Calculated properties

hybrid DFT (HSE06) predicts that Cs2Au2ICl5 (I4mm, no. 107) has a computed direct gap Eg^dir of 1.33 eV.
DD-r2SCANH with spin-orbit coupling gives Ba2Zn(BO3)2 (R-3m, no. 166) a computed energy band gap of 7.26 eV.
DFT-PBEsol gives Cu4AsTe3 (Fmm2, no. 42) a ρ of 7.19 g cm⁻³ and a DOS at the Fermi level of 0.42 per eV per atom.
r2SCAN+U gives AgNiCrF6 (F-43m) a ρ of 4.68 g cm⁻³ and a formation energy ΔEcp relative to the most competing phases of 36 meV per atom.
DFT (r2SCAN) predicts that UAu4Al4 (I4/mmm) has a heat of formation of -0.45 eV atom⁻¹.
hybrid DFT (HSE06) predicts that Al2SnTe4 (C2/c, no. 15) has a computed energy band gap of 1.96 eV.
r2SCAN+U gives Ba2NiTaO6 (Fm-3m, no. 225) a largest atom-resolved magnetic moment of 1.41 μB, a volume magnetization μ0M of 0.09 T, an absolute spin polarisation at the Fermi level of 100 % and an energetic preference for ferromagnetism over the lowest-lying alternative ordering of 5 meV per magnetic atom.
DFT (r2SCAN) gives SrLaV2O6 (Fm-3m, no. 225) a ρ of 6.09 g cm⁻³, a formation energy ΔEcp relative to the most competing phases of 1 meV per atom, an atomisation energy per atom of 6.38 eV atom⁻¹ and a DOS at the Fermi level of 0.31 per eV per atom.
HSEsol predicts that Li3PSe4 (lithium tetraselenophosphate) (I-43m, no. 217) has a net magnetization of 0.00 Bohr magnetons per atom.
r2SCAN+rVV10 predicts that CuMn2O4 (copper manganite) (P2/m, no. 10) has a heat of formation of -1.71 eV atom⁻¹.
DFT (r2SCAN) gives RbBiP2O7 (Cm, no. 8) a heat of formation of -2.22 eV atom⁻¹.
DFT (r2SCAN) gives Ga-jadeite (NaGaSi2O6) a net magnetization of 0.00 Bohr magnetons per atom.
DFT-PBE predicts that CaYPt (Pnma) has a net magnetization of 0.00 Bohr magnetons per atom.
DFT (r2SCAN) predicts that NdZr2Mn6Si6 (I4/mmm, no. 139) has a volume per atom of 15.2 Å³ per atom.
DFT-PBE predicts that α-CsCl (Pm-3m) has a computed direct gap Eg^dir of 5.01 eV. Measurements on it find a band gap of 8.2 eV.
r2SCAN+rVV10 predicts that PbO (P-421m) has a net magnetization of 0.00 Bohr magnetons per atom.
r2SCAN+rVV10 gives Pb7As6O21Cl2 (P6_3/m, no. 176) a heat of formation of -1.40 eV atom⁻¹.
DFT (r2SCAN) predicts that Co8H (Fm-3m, no. 225) has a largest atom-resolved magnetic moment of 2.05 μB, a volume magnetization μ0M of 1.90 T, an absolute spin polarisation at the Fermi level of 67 % and an energetic preference for ferromagnetism over the lowest-lying alternative ordering of 107.6 meV per magnetic atom.
DFT (r2SCAN) predicts that Rh2Pt7B (R3m, no. 160) has a computed energy band gap of 0.00 eV.
HSEsol predicts that Rb2LiScP2 (Ibam, no. 72) has a heat of formation of -0.87 eV atom⁻¹.
G0W0 with spin-orbit coupling gives vacancy-ordered double perovskite potassium hexachloropalladate (Fm-3m, no. 225) a computed energy band gap of 3.26 eV.
DFT (r2SCAN) predicts that Cs3NaRuH6 (R-3m, no. 166) has a volume per atom of 23.3 Å³ per atom.
the RPA on formation and cohesion (on PBEsol's orbitals) predicts that Rh2BeAl (P4/mmm, no. 123) has a random-phase-approximation (RPA) formation energy of -0.89 eV atom⁻¹ and an E_coh (RPA) of 5.20 eV atom⁻¹.
r2SCAN+U fit to orders gives MgMn2Fe3O8 (Cm, no. 8) (transition: Curie) a mean-field Curie temperature from energy mapping of 669 K and a θCW (fit to energies of magnetic configurations) of -719 K.
DFT (r2SCAN) predicts that KCaGa2Sn2 (P63/mmc) has a heat of formation of -0.45 eV atom⁻¹.
DFT (r2SCAN) gives Ta4Ni2C (Fd-3m) a computed energy band gap of 0.00 eV.
DFT (r2SCAN) predicts that Cs2Li5Zn2Cl11 (R3, no. 146) has a ρ of 2.53 g cm⁻³, a formation energy ΔEcp relative to the most competing phases of 54 meV per atom and an atomisation energy per atom of 3.21 eV atom⁻¹.
r2SCAN+U predicts that LiCo2F6 (C2/c, no. 15) has a computed direct gap Eg^dir of 1.67 eV.
DFT-PBEsol gives Tl4(CO3)Cl2 (Amm2, no. 38) a volume per atom of 22.3 Å³ per atom.
r2SCAN+rVV10 predicts that stibnite antimony sulfide (Pnma, no. 62) has a volume per atom of 24.7 Å³ per atom. As measured, it has a volume of 24.22 Å³/atom (128 K, diffraction).
DFT (r2SCAN) predicts that Mg2Cr4SeS7 (R3m, no. 160) has a volume per atom of 19.2 Å³ per atom.
DFT (r2SCAN) predicts that KBaRuO4 (C2/m, no. 12) has a heat of formation of -1.90 eV atom⁻¹.